Computed values

1. α-NaHg: GGA-PBE density of states within about 0.2 eV of the Fermi level 0.392 states/eV per atom
2. monoclinic Au3CuSn4(100) [C2/m, no. 12], slab thickness = 16.5 Å: GGA-PBE density of states within about 0.2 eV of the Fermi level 0.465 states/eV per atom
3. In2Ga2SSe3 [P3m1], Cd substituting for Ga (next to 1 Ga and 3 Se), 25% Cd: r2SCAN+D3(BJ) (remark: doubtful) net spin moment of the cell 0.154 μB, largest spin moment on one atom 0.037 μB
4. rhombohedral Hf4CN3 [R-3m, no. 166], boron substitutional on nitrogen (B_N) (site 1 of 2), 1-in-12 replacement: r2SCAN meta-GGA lattice constant a 3.229 Å, lattice constant c 31.58 Å, mean distance from the doped site to its 6 nearest neighbours 2.289 Å, change in volume per atom 1.259 %
5. Sn2Si3Ge11 [Pm]: r2SCAN meta-GGA mean distance from Sn to its 4 nearest neighbours 2.567 Å, mean distance from Si to its 4 nearest neighbours 2.485 Å
6. theta-TaN [P-6m2, no. 187]: GGA-PBEsol volume 10.6 Å³/atom; vs measured: volume = 10.78 Å³/atom (diffraction)
7. K2AgInBr6 [Fm-3m]: SevenNet-l3i5 (machine-learned potential) highest zone-centre vibration of the computed cell 168.4 cm⁻¹
8. tetragonal AgGaTe2 [I-42d, no. 122], tin substitutional on gallium (Sn_Ga), 1-in-8 replacement: HSE06 hybrid DFT largest spin moment on one atom 0.100 μB
9. tetragonal MnCoCuAl(110) [P4mm, no. 99], slab thickness = 6.3 Å: GGA-PBE (remark: not the ground state) work function 4.58 eV
10. zinc-blende BP(110), slab thickness = 6.4 Å: LDA (VWN) (remark: doubtful: it includes the strain energy of another functional's geometry) surface energy 2.38 J/m2
11. WTe2 [Pmn21], sheet, 1 layer: PBE+D3(BJ) cleavage energy 0.58 J/m2
12. TiMoAl6 [C2/m], (010) surface, 9.5 Å film: r2SCAN+D3(BJ)-ATM density of states within about 0.2 eV of the Fermi level 0.485 states/eV per atom
13. trigonal TiMoC [P3m1, no. 156], neutral missing carbon atom (v_C), 27-site supercell: GGA-PBE mean outward shift of the defect site's first shell of neighbours 0.055 Å, largest shift of a host atom 0.120 Å
14. ferroelectric orthorhombic HfO2(100), slab thickness = 7.9 Å: PW91 ionization energy 6.91 eV
15. ScTaO4 [I-4m2]: revPBE theoretical widest gap near the Fermi level 2.723 eV, theoretical gap between filled and empty levels 2.723 eV
16. Li2RhGa [I-4m2], neutral Li vacancy (next to 4 Ga, 4 Li and 6 Rh), under -3% of biaxial strain in the (001) plane, 32-atom cell: GGA-PBEsol mean outward shift of the defect site's first shell of neighbours -0.050 Å, largest shift of a host atom 0.172 Å